Task: estimate the PBE result for copper scandium oxide (CuScO2) (P63/mmc, No. 194) (with the lattice vectors of CuGaO2).
Answer: mean distance to the nearest neighbour 1.868 Å and mean distance from the Sc site to its 6 nearest neighbours 2.048 Å

Q: What does PBEsol give for 6H-carborundum (P63mc, No. 186) (under biaxial strain of +1% in the (0001) plane)?
A: The computed smallest direct gap is 3.022 eV.
In the lab, unstrained SiC (cubic, F-43m) shows a smallest direct gap of 6.0 eV (300 K).

Task: estimate the r²SCAN+D3(BJ) result for Al4 S1 Se1 Te2 (P3m1, No. 156) (remark: doubtful: it includes the strain energy of another functional's geometry).
Answer: formation energy -0.6 eV/atom

Q: What does PBEsol give for Co2 Ge1 Pd2 Si3 (Pm, No. 6)?
A: The density of states within about 0.2 eV of the Fermi level is 0.318 states/eV per atom.

Q: What does r2SCAN give for Fe3 Ni1 O8 Zn2 (R-3m, No. 166)?
A: The largest spin moment on one atom is 4.080 μB.

Task: estimate the PBEsol result for Pb2ZnN2 (I4/mmm) (at 2.5 GPa) (remark: doubtful).
Answer: shortest distance from Pb to its first shell of neighbours 2.294 Å and longest distance from Pb to its first shell of neighbours 2.294 Å

Q: What does PBEsol give for lithium metatantalate (LiTaO3) (Pnma, No. 62)?
A: The formation energy is -2.7 eV/atom.
Measurements on LiTaO3 (hexagonal, R3c) find a formation enthalpy of -1419.2 kJ/mol (298 K).

Task: estimate the PET-OMAD-S (machine-learned potential) result for Ge4 Si5 Sn1 (R3m, No. 160) (remark: without LO-TO splitting).
Answer: highest zone-center phonon frequency 475 cm-1

Task: estimate the PBE result for Ba4 O6 Pd1 (R-3c, No. 167) (under biaxial strain of +2.4% in the (10-10) plane).
Answer: computed smallest direct gap 1.242 eV

Q: What does WC give for orthorhombic InS (Pnnm) (started as Pnnm)?
A: The computed smallest direct gap is 1.456 eV.
In the lab, it shows a smallest direct gap of 2.58 eV (orthorhombic, single crystal, 10 K, optical absorption).

Q: What does LAK give for monoclinic digallium triselenide?
A: The computed smallest direct gap is 1.744 eV.
As measured, it has a band gap of 1.98 eV (β, 300 K, electrical).

Task: estimate the PBEsol result for O6 Pb2 Sc1 Ta1 (P4/mmm, No. 123) (starting from the P4/mmm structure).
Answer: volume 13 Å³/atom

Q: What does PBEsol give for Mo1 Ta1 Ti1 (Imma, No. 74)?
A: The lattice constant a is 5.074 Å, the lattice constant b is 5.320 Å, the lattice constant c is 7.316 Å, the density is 10.92 g/cm³, the mean distance to the nearest neighbour is 2.713 Å and the shortest distance from Ti to its first shell of neighbours is 2.593 Å.

Task: estimate the PET-OMAD-S (machine-learned potential) result for H6 Pb2 Zn1 (I4/mmm, No. 139).
Answer: lowest optical phonon at the zone centre (negative if imaginary) -262.7 cm⁻¹

Task: estimate the PBE result for Ba1 Br2 F2 Mg1 (Cm, No. 8) (with the lattice vectors of BaMgF2Cl2) (remark: doubtful).
Answer: hole mass (harmonic mean over directions) 1.048 m_e

Task: estimate the CHGNet 0.3.0 (machine-learned potential) result for BaFCl (P4/nmm).
Answer: lowest optical phonon at the zone centre (negative if imaginary) 66.52 cm⁻¹

Task: estimate the PBE result for ZrPtGe (F-43m).
Answer: static dielectric constant 21

Q: What does MS2 give for Nb1 Ta1 W2 (P2/m, No. 10) (under biaxial strain of -1.6% in the (001) plane)?
A: The density of states within about 0.2 eV of the Fermi level is 0.677 states/eV per atom and the mean Fermi velocity is 5.885 10⁵ m/s.

Task: estimate the PBEsol result for manganese sulphate (MnSO4) (F-43m, No. 216) (at a pressure of 1.5 GPa).
Answer: largest spin moment on one atom 3.888 μB
In experiments on MnSO4 (CrVO4 type) at ambient pressure, the ordered moment is 4.8 μB (for Mn, neutron diffraction).

Task: estimate the PBEsol result for Eu2 O6 Ti1 Zr1 (P4/mmm, No. 123).
Answer: largest spin moment on one atom 6.559 μB

Q: What does PBE give for Al4 Cd1 Cu1 O8 (F-43m, No. 216) (remark: doubtful: it includes the strain energy of another functional's geometry)?
A: The formation energy is -2.3 eV/atom.

Q: What does PBE give for B1 Ga1 P2 (P3m1, No. 156) (under uniaxial strain of -2% in the [0001] direction)?
A: The computed smallest direct gap is 0.846 eV.

Task: estimate the PBEsol result for a free-standing 2D crystal of Mo1 Te4 W1 (strained -0.75% along both in-plane axes).
Answer: computed band gap 0.0 eV

Task: estimate the PBE+D3 result for 2H-zinc(II) sulfide (under biaxial strain of -1.2% in the (0001) plane).
Answer: computed smallest direct gap 2.242 eV
Experimentally, unstrained ZnS (P63mc) has a band gap of 3.87 eV.